Calculated properties

1. cubic gallium nitride: PET-OMAD-S (machine-learned potential) arithmetic mean of the Voigt and Reuss shear moduli 99.98 GPa, Hill-averaged Young's modulus 252.9 GPa, elastic stiffness c11 260.4 GPa, elastic stiffness c12 138.8 GPa, elastic stiffness c44 139.5 GPa [experiment: C11 285 GPa (4.7 K, picosecond acoustics); GaN (F-43m): Young's modulus 293 GPa (film, Berkovich nanoindentation), C12 149 GPa (film, 515 nm, 295 K, surface Brillouin scattering), C44 157.7 GPa (film, 515 nm, 295 K, surface Brillouin scattering); GaN (P63mc): shear modulus 120 GPa (isotropic average)]
2. ordered K0.5Rb0.5YCdAs2 (Cm, monoclinic): PET-MAD-S 1.6 (machine-learned potential) arithmetic mean of the Voigt and Reuss shear moduli 26.06 GPa, Hill-averaged Young's modulus 65.91 GPa, maximum zone-centre vibrational frequency of the computational cell 214.7 cm⁻¹, E_mix (ref. RbYCdAs2 and KYCdAs2, both Cmc21) 0.648 meV/atom